DFT results

AgVF6 in C2/m, compare: structure by RPBE => RPBE equilibrium volume 19.78 Å³ per atom, RPBE formation energy -2.317 eV per atom
Na2As7Te12 in C2/m, compare: mixture by RPBE => RPBE equilibrium volume 35.21 Å³ per atom, RPBE formation energy -0.054 eV per atom
CaMn<sub>2</sub>O<sub>4</sub> in No. 43, compare: structure by RPBE => RPBE equilibrium volume 12.78 Å³ per atom, RPBE formation energy -1.982 eV per atom, largest atomic magnetic moment calculated with the RPBE functional 3.07 μ_B; vs lab value: CaMn2O4 (Pbcm): volume 10.89 Å³/atom (293 K, diffraction)
SrZn<sub>2</sub> in No. 74, compare: elements by RPBE => RPBE equilibrium volume 25.56 Å³ per atom, RPBE formation energy -0.237 eV per atom; vs lab value: volume 24.28 Å³/atom (diffraction)
gold in No. 194, compare: elements by RPBE => RPBE equilibrium volume 20.70 Å³ per atom, RPBE formation energy 0.054 eV per atom; vs lab value: Au (Fm-3m): volume 16.96 Å³/atom (diffraction)
Mg<sub>2</sub>Ni<sub>3</sub>Cu in No. 166, compare: elements by RPBE => RPBE equilibrium volume 14.00 Å³ per atom, RPBE formation energy -0.181 eV per atom
hexagonal diamond silicon, compare: elements by RPBE => RPBE equilibrium volume 20.81 Å³ per atom, RPBE formation energy 0.012 eV per atom; vs lab value: Si (Fd-3m): volume 20.02 Å³/atom (diffraction)
K<sub>3</sub>Au in No. 63, compare: mixture by RPBE => RPBE equilibrium volume 53.70 Å³ per atom, RPBE formation energy -0.205 eV per atom
MgB<sub>2</sub>C<sub>2</sub> in No. 64, compare: elements by RPBE => RPBE equilibrium volume 9.86 Å³ per atom, RPBE formation energy -0.134 eV per atom
Ta2Au6Al in C2/m, compare: mixture by RPBE => RPBE equilibrium volume 17.81 Å³ per atom, RPBE formation energy -0.136 eV per atom
Pt3Sn2 in Cmcm, compare: mixture by RPBE => RPBE equilibrium volume 19.85 Å³ per atom, RPBE formation energy -0.444 eV per atom
La3AlC in Pm-3m, compare: mixture by RPBE => RPBE equilibrium volume 28.95 Å³ per atom, RPBE formation energy -0.195 eV per atom
BaAu<sub>5</sub> in No. 191, compare: mixture by RPBE => RPBE equilibrium volume 23.66 Å³ per atom, RPBE formation energy -0.463 eV per atom; vs lab value: volume 21.23 Å³/atom (diffraction)
CoMn<sub>3</sub>MoN<sub>5</sub> in No. 186, compare: mixture by RPBE => RPBE equilibrium volume 9.39 Å³ per atom, RPBE formation energy -0.058 eV per atom, largest atomic magnetic moment calculated with the RPBE functional 3.13 μ_B
magnesium indium oxide in No. 91, compare: mixture by RPBE => RPBE equilibrium volume 13.33 Å³ per atom, RPBE formation energy -1.715 eV per atom
CaScS<sub>2</sub> in No. 166, compare: mixture by RPBE => RPBE equilibrium volume 20.78 Å³ per atom, RPBE formation energy -1.874 eV per atom
Y<sub>6</sub>Nb<sub>3</sub>C<sub>8</sub> in No. 162, compare: mixture by RPBE => RPBE equilibrium volume 15.27 Å³ per atom, RPBE formation energy -0.305 eV per atom, largest atomic magnetic moment calculated with the RPBE functional 0.02 μ_B
Sc<sub>6</sub>FePd<sub>2</sub> in No. 189, compare: mixture by RPBE => RPBE equilibrium volume 20.79 Å³ per atom, RPBE formation energy -0.416 eV per atom, largest atomic magnetic moment calculated with the RPBE functional 1.00 μ_B
Hf<sub>2</sub>GeSi<sub>3</sub> in No. 59, compare: mixture by RPBE => RPBE equilibrium volume 17.17 Å³ per atom, RPBE formation energy -0.494 eV per atom
Ca<sub>6</sub>PtGa<sub>2</sub> in No. 189, compare: mixture by RPBE => RPBE equilibrium volume 30.40 Å³ per atom, RPBE formation energy -0.444 eV per atom, largest atomic magnetic moment calculated with the RPBE functional 0.00 μ_B